Simulation summary

Within LDA, magnesium zinc oxide (MgZnO₂) (space group P3m1, #156) (P3m1 ordered phase, 33% dissimilar pairs) is found to have an atomic volume of 11.5 Å3/atom. K3NbO8 (space group I-42m) was studied in vdW-DF-cx (remark: doubtful), where its hole effective mass (harmonic mean over directions) equals 3.709 m₀. Within PBE+D3(BJ), Sn3GeSe8 (space group P2/m) (+1% uniaxial strain along [100]) is found to have a longest Ge–X distance (X = first-shell neighbor) of 2.630 angstrom and an average strain perpendicular to the loading direction of -0.332 %. Pb2HfTiO6 (space group Pmm2) was studied in SevenNet-0 (machine-learned potential), where its atomic volume equals 14.0 Å3/atom. Na3NbO8 (space group I-42m) was studied in PBEsol (remark: doubtful), where its unit-cell parameter c equals 7.755 angstrom. cubic perovskite SrTiO₃ ((110) biaxial strain, ε = -1%) was studied in rigid-ion Morse (force field), where its E_strain equals 2.734 meV atom⁻¹ and its mean in-plane stress σ_∥ (positive = tensile) equals -3.682 GPa. Within PET-OMat-S (machine-learned potential), CdHgS2 (space group P3m1) is found to have a formation enthalpy of -0.38 eV atom⁻¹. strontium cadmium arsenide (SrCd₂As₂) (space group P3̄m1, #164) was studied in PBE, where its lowest zone-center optical phonon frequency (negative if imaginary) equals 58.60 cm⁻¹. Ge₂Si (space group P3m1, #156) was studied in PBE, where its θ_D from the mean sound velocity equals 408.6 K. Within PBEsol, manganese nitride (Mn₄N) (space group Pm3̄m, #221) ((111) plane strained biaxially by +2.4%, remaining dimensions unchanged) (remark: doubtful) is found to have a net spin moment of 0.26 μB per atom. As measured, unstrained Mn4N (Pm-3m) has a saturation moment per atom of 0.2 μB (0 K). Within rSCAN, FeTeSe (space group Pmn2₁, #31) is found to have a hole effective mass (harmonic mean over directions) of 0.524 m₀. zirconium sulfide (ZrS₃) (space group P2₁/m, #11) ((001) biaxial strain, ε = -1%) was studied in r2SCAN+D3(BJ), where its lattice constant a equals 5.085 angstrom, its lattice parameter b equals 3.597 angstrom, its unit-cell parameter c equals 9.044 angstrom, its calculated density equals 3.792 g/cc, its nearest-neighbor distance averaged over all atoms equals 2.334 angstrom and its shortest S–X distance (X in the first shell) equals 2.067 angstrom. As measured, ZrS3 (P21/m) has a = 5.124, b = 3.624, c = 8.98 Å (diffraction, on the paper's own axes). As measured, unstrained ZrS3 (monoclinic, P21/m) has a density of 3.66 g/cm³ (298 K). Within PET-OMat-S (machine-learned potential), potassium iron chloride (K₃Fe₂Cl₇) (space group I4/mmm, #139) (remark: without LO-TO splitting) is found to have a highest-frequency Γ mode without LO–TO splitting of 235 cm⁻¹. Within PBEsol, ScTiN2 (space group P3m1) is found to have a DOS within ~0.4 eV of E_F of 0.269 states/eV per atom. Within PBE, erbium cobalt silicide (Er₂Co₃Si₅) (space group Ibam, #72) is found to have a lattice constant a of 9.472 angstrom, a lattice parameter b of 11.27 angstrom and a unit-cell parameter c of 5.490 angstrom. the Tb-Ni-Au-Cu compound Tb₂Ni₅Au₂Cu₃ (space group Pmmm, #47) was studied in PBE, where its lattice constant a equals 4.117 angstrom, its lattice parameter b equals 5.078 angstrom and its unit-cell parameter c equals 8.849 angstrom.